Computed values

We ran BLYP on tetragonal La3Si2 [P4/mbm] and found that its net moment is 0.00 μB per atom. We ran DFT (PBE) on orthorhombic InSmBa2Se5 [Cmc2_1] and found that its volume is 31.2 Å³ per atom. As measured, InSmBa2Se5 (Cmc21) has a volume of 29.67 Å³/atom (153 K, diffraction). When orthorhombic CuPbAsS3 [Pmn2_1] is calculated with revPBE (remark: of the electrons alone, at long wavelengths), the refractive index is 2.90 and the birefringence is 0.112. When orthorhombic FeYO3 [Pnma] is calculated with r2SCAN, with HSE06's ε∞, the static permittivity is 29.1. When cubic In3La [Pm-3m] is calculated with MS2, the longitudinal speed of sound is 3.60 km/s, the transverse speed of sound is 2.02 km/s and the Debye temperature is 225 K. When it is measured, the Debye temperature is 170 K (AuCu3 type, calorimetric, specific heat). When cubanite (Fe2CuS3) is calculated with DFT (PBEsol) (remark: it relaxed far from the starting structure), the lattice constant a is 5.876 Å, the lattice constant b is 9.617 Å and the lattice constant c is 6.308 Å. In experiments on it, a = 6.234, b = 11.12, c = 6.468 Å (X-ray focusing powder camera, on the paper's own axes). We ran HSE06+D3 on η-carbide-type Ni2Ti4O and found that its net moment is 0.47 μB per atom. When rutile-type MnF2 is calculated with r2SCAN+D3 (remark: D3 may have made this false), the energy of formation is -2.92 eV per atom. In the lab, it shows a formation enthalpy of -855.1 kJ/mol (powder, 298.15 K, solid-state emf). We ran vdW-DF-cx on cubic Rh2Y [Fd-3m] and found that its lattice constant a is 7.453 Å. Measurements on it find a = 7.489 Å (C15 (MgCu2 type)). We ran HISS on orthorhombic Cd4P2I3 [Pbca] (geometry: r2SCAN-rVV10) and found that its calculated band gap is 2.76 eV. When orthorhombic Cr2SiO4 [Fddd] is calculated with LAK (remark: in its own antiferromagnetic order), the net moment is 0.00 μB per atom. When spinel Ga2ZnO4 [Fd-3m] is calculated with AM05, the isotropic shear modulus is 82.2 GPa, the isotropic Young's modulus is 214 GPa, the isotropic Poisson's ratio is 0.304, the elastic constant C11 is 252 GPa, the elastic constant C12 is 147 GPa and the elastic constant C13 is 147 GPa. Measurements on Ga2ZnO4 (Fd-3m) find a Young's modulus of 227 GPa (polycrystal). When tetragonal CeC2 is calculated with r2SCAN meta-GGA, the energy of formation is -0.31 eV per atom. In experiments on it, the formation enthalpy is -97.1 kJ/mol (tetragonal, 298 K). When cubic Al2Ce [Fd-3m] is calculated with HSE06+D3, the lattice constant a is 7.930 Å. Experiment gives Al2Ce (Fd-3m) a = 8.064 Å (C15 Cu2Mg type). We ran MS2 on alpha-PtTi and found that its volume is 15.2 Å³ per atom. Experiment gives PtTi (Pm-3m) a volume of 16.26 Å³/atom (diffraction). We ran LAK on trigonal Bi2Cs3I6Cl3 [P-3m1] and found that its calculated least direct gap is 2.47 eV. Experiment gives it a band gap of 2.07 eV. We ran HSE06 hybrid DFT on CaTa4O11 [P6322] and found that its volume is 12.8 Å³ per atom. In experiments on it, the volume is 12.84 Å³/atom (diffraction). When dysprosium gallium garnet (Ga5Dy3O12) is calculated with r2SCANh, the static permittivity is 12.2. In the lab, Ga5Dy3O12 (Ia-3d) shows a static permittivity of 12.15 (ceramic, at 14.6 GHz). When trirutile-type Ta2NiO6 (after r2SCAN+U structural relaxation) is calculated with B3LYP, the calculated least direct gap is 4.80 eV. We ran DFT-LDA on marcasite-type FeSe2 and found that its energy of formation is -0.48 eV per atom. Measurements on FeSe2 (Pnnm) find a formation enthalpy of -108.7 kJ/mol, or -0.37553 eV/atom (298 K). We ran HSE06 hybrid DFT on sulvanite Cu3NbS4 [P-43m] and found that its calculated band gap is 2.68 eV. When CeCu2Si2 [I4/mmm] is calculated with optB88-vdW, the elastic constant C33 is 180 GPa, the elastic constant C44 is 85.9 GPa and the elastic constant C66 is 62.3 GPa. We ran r2SCAN+D4 on tetragonal AuCsCl3 perovskite and found that its volume is 29.9 Å³ per atom. Measurements on it find a volume of 30.49 Å³/atom (diffraction). We ran revPBE on rhombohedral MnBi2Te4 [R-3m] (remark: it relaxed far from the starting structure; in its own antiferromagnetic order) and found that its net moment is 0.00 μB per atom. When α-MoMnO4 [C2/m] is calculated with r2SCAN meta-GGA, the volume is 14.2 Å³ per atom. In experiments on it, the volume is 14.23 Å³/atom (diffraction). We ran revPBE on orthorhombic Cu3BiS3 [P2_12_12_1] (remark: the highest polar mode's) and found that its TO phonon at Γ is 314 cm⁻¹. We ran revPBE+D3 on rhombohedral Ni3S2 (remark: D3 may have made this false) and found that its energy of formation is -0.44 eV per atom. Experiment gives it a formation enthalpy of -0.421 eV/atom (heazlewoodite). When FeV2O4 [Fd-3m] is calculated with revPBE, the elastic constant C33 is 211 GPa, the elastic constant C44 is 49.3 GPa and the elastic constant C66 is 49.3 GPa. We ran r2SCAN meta-GGA on cubic Cr23C6 [Fm-3m] and found that its energy of formation is 0.09 eV per atom. Measurements on it find a formation enthalpy of -328.44 kJ/mol (298 K). We ran HSE06+D3 on zircon-type ScPO4 [I41/amd] and found that its calculated least direct gap is 7.14 eV. We ran r2SCAN meta-GGA on Ba2GdInTe5 [Cmc21] and found that its volume is 37.4 Å³ per atom. In experiments on it, the volume is 35.32 Å³/atom (153 K, diffraction). We ran B3LYP on cubic Ir2Gd [Fd-3m] and found that its volume is 18.7 Å³ per atom. As measured, it has a volume of 17.93 Å³/atom (diffraction).